Calculated properties

## AgRu2Ta in I-4m2, No. 119
MACE-MPA-0 (machine-learned potential) results
elastic tensor component C44: 91.94 GPa
Poisson's ratio ν_H in the Hill approximation: 0.361

## pyrochlore V2Lu2O7, at p = 12 GPa
DFT (r2SCAN) results
lattice parameter a: 9.738 Å
volumetric mass density: 8.111 g cm⁻³
⟨d_NN⟩: 1.958 Å
minimum distance from Lu to its nearest neighbors: 2.108 Å
maximum distance from Lu to its first-shell neighbors: 2.108 Å
volumetric change: -4.797 %
observed: V2Lu2O7 (Fd-3m) at ambient pressure: a = 9.937 Å (powder XRD)

## TaBe2 in P6/mmm, No. 191
LAK results
cell volume per atom: 11.6 Å^3/atom

## LaInAlSn in Pmmm
DFT (r2SCAN) results
cell volume per atom: 25.6 Å^3/atom

## PbZnCs2Cl6 in Fm-3m, No. 225
PET-MAD-S 1.6 (machine-learned potential) results
cell volume per atom: 30.1 Å^3/atom

## AlZn2Pt in P63/mmc, No. 194
DFT (PBEsol) results
cell volume per atom: 15.3 Å^3/atom

## NbHf3CN2 in I4mm, No. 107
SG4 results
ΔH_f: -1.27 eV/atom

## Ti2Ag3 in C2/m
hybrid DFT (HSE06) results
calculated band gap: 0.00 eV